DFT results

formula, space group, method, result, expt.
YbAs, Fm-3m, DFT-PBEsol, Yb spin moment 0.00 μ_B, ordered moment 0.82 μB (for Yb)
ytterbium phosphide YbP, Fm-3m, DFT (r2SCAN), Yb spin moment 0.62 μ_B, ordered moment 0.79 μB (for Yb)
Yb-211 (BaYb₂CuO₅), -, r2SCANh, Yb spin moment 0.98 μ_B; Cu spin moment 0.68 μ_B, -
ytterbium silver germanide YbAgGe, P-62m, revPBE, Yb spin moment 0.00 μ_B, "ordered moment 1.62 μB (for Yb, neutron diffraction)"
zircon-type YbVO₄, -, HSE06+D3, Yb spin moment 0.99 μ_B, -
KYbSiS₄, P2₁, optB86b-vdW, Yb spin moment 0.55 μ_B, -
YbFe2O4, R-3m, r2SCAN+rVV10, Yb spin moment 0.74 μ_B; Fe spin moment 3.57 μ_B; O spin moment 0.16 μ_B, -
sodium ytterbium sulfide NaYbS₂, R-3m, revPBE+D3, Yb spin moment 0.53 μ_B, -
lithium ytterbium tungsten oxide LiYbW₂O₈, P2/c, PBE+D3, Yb spin moment 0.82 μ_B, -
Ba2YbTaO6, Fm-3m, r2SCAN+rVV10, Yb spin moment 0.94 μ_B, -
xenotime YbPO₄, -, r2SCAN0, Yb spin moment 1.00 μ_B, -
KYbW2O8, C2/c, AM05, Yb spin moment 0.81 μ_B, -